Simulation summary

At the r2SCAN meta-GGA level, ReNF (space group P21/c) shows a volume per atom of 11.3 Å³/atom.
According to r²SCAN+rVV10, Cl6RaSn (space group R-3m, rhombohedral) has a volume per atom of 27.6 Å³/atom.
At the r²SCAN+U level, K5Co2F12 (space group C2/m) shows a volume per atom of 16.2 Å³/atom.
At the r2SCAN meta-GGA level, RhPb (space group P63/mmc) shows a volume per atom of 20.6 Å³/atom. As measured, RhPb (P6/mmm) has a volume of 20.61 Å³/atom (diffraction).
At the r2SCAN meta-GGA level, Li5MnN4 (space group P-42m) shows a volume per atom of 10.5 Å³/atom.
According to DFT (PBE), C4Ca5U (space group C2, monoclinic) has a volume per atom of 21.2 Å³/atom.
At the r2SCAN meta-GGA level, GaNbTc2 (space group Fm-3m, cubic) shows a volume per atom of 15.1 Å³/atom.
At the DFT (PBE) level, vanadium diboride (VB2) (space group I41/amd, tetragonal) shows a volume per atom of 7.8 Å³/atom. In the lab, VB2 (P6/mmm) shows a volume of 7.82 Å³/atom (diffraction).
According to r2SCAN meta-GGA, Li5Zn6Sc3S13 (space group P3m1) has a volume per atom of 18.3 Å³/atom.
At the r²SCAN+D3 level, P2NH3F2 (space group Cc) shows a volume per atom of 13.6 Å³/atom.
At the r2SCAN meta-GGA level, lithium borofluoride (LiBF4) (space group Cmcm, orthorhombic) shows a volume per atom of 10.0 Å³/atom. As measured, LiBF4 (P3121) has a volume of 12.67 Å³/atom (200 K, diffraction).
At the DFT (PBE) level, CoFe2P (space group I-4, tetragonal) shows a volume per atom of 11.1 Å³/atom.
According to DFT (PBE), RbTiSe2 (space group R-3m) has a volume per atom of 25.7 Å³/atom.
According to r²SCAN+D4, AgAuPS3 (space group C2) has a volume per atom of 21.6 Å³/atom.
According to r²SCAN+U, KMn2F6 (space group Cm) has a volume per atom of 16.7 Å³/atom.
At the r²SCAN+rVV10 level, tungstia (WO3) (space group Ibam, orthorhombic) shows a volume per atom of 13.5 Å³/atom. Experimentally, WO3 (P21/c) has a volume of 13.24 Å³/atom (diffraction).